Calculated properties

ordered LaOBr0.25Cl0.25I0.5 (I4mm, #107)
functional: HISS+SOC
computed band gap E_g: 4.97 eV

ZrPdGe (P-62m, #189)
functional: HSE03
computed band gap E_g: 0.00 eV

AgCuIn2Te4 (I-4, #82), at a pressure of 4 GPa
functional: DFT-r2SCAN
computed band gap E_g: 0.66 eV

Ca2Pt2CoNiP4 (C222, #21)
functional: DFT-HSE06
computed band gap E_g: 0.00 eV

PdIn2 (Fm-3m, #225)
functional: WC
computed band gap E_g: 0.00 eV

Ba4CuAuO4Cl2 (C2/m)
functional: HISS
computed band gap E_g: 4.00 eV

MgHg3SSe2Te (Cm), +2.4% biaxial strain in the (100) plane, other dimensions held
functional: DFT-HSE06
computed band gap E_g: 0.64 eV

BaAg2PtSi (I4mm, #107)
functional: DFT-PBEsol
computed band gap E_g: 0.00 eV

CuPS3 (P4_2/mnm, #136), uniaxially strained by +1.2% along [001]
functional: r2SCAN+D4
computed band gap E_g: 1.35 eV
experiment: unstrained CuPS3 (P42/mnm): band gap = 2.2 eV (298 K, UV-vis diffuse reflectance)

Sc3InN4 (Pm-3m), -3% uniaxial strain along [111]
functional: DFT-r2SCAN
computed band gap E_g: 0.75 eV

ZnPd5As (P4/mmm, #123)
functional: DFT-HSE06
computed band gap E_g: 0.00 eV

gallium(III) nitride (R3m, #160), at a pressure of 2.5 GPa
functional: DFT-PBEsol
computed band gap E_g: 1.85 eV
experiment: GaN (wurtzite, P63mc) at ambient pressure: band gap = 3.4 eV (at Γ)

Zr4CO3 (Pm-3m, #221)
functional: TM
computed band gap E_g: 0.00 eV

InAl3Se4 (P63mc), on the lattice of InAl3Te4
functional: HSE06+D3(BJ)
computed band gap E_g: 1.25 eV

In4Al3Sb4As3 (R3m), on the lattice of Ga4Al3Sb4As3
functional: DFT-HSE06
computed band gap E_g: 0.31 eV

Te2Se (R3m), -3% biaxial strain in the (0001) plane, other dimensions held
functional: r2SCAN0
computed band gap E_g: 1.23 eV

ZrCoAs (F-43m, #216), -1.2% (001) biaxial strain
functional: SCAN0
computed band gap E_g: 2.75 eV

Al3BN2P2 (P-4m2, #115), at a pressure of 12 GPa
functional: optB88-vdW
computed band gap E_g: 0.44 eV

ordered InTa0.5Nb0.5O4 (P2, #3), -1.5% (010) biaxial strain
functional: N12-SX
computed band gap E_g: 5.22 eV

Li2TlI3 (P-4m2, #115), at a pressure of 1 GPa
functional: DFT-HSE06
computed band gap E_g: 3.58 eV

CaCdOSe (P6_3mc, #186)
functional: AM05
computed band gap E_g: 1.18 eV

Au2Pd2In (C2/m, #12)
functional: DFT-HSE06
computed band gap E_g: 0.00 eV

BaBe2As2 (I4/mmm, #139)
functional: DFT-PBEsol
computed band gap E_g: 0.00 eV

SnHfSi2O8 (P2/m, #10)
functional: DFT-r2SCAN
computed band gap E_g: 2.72 eV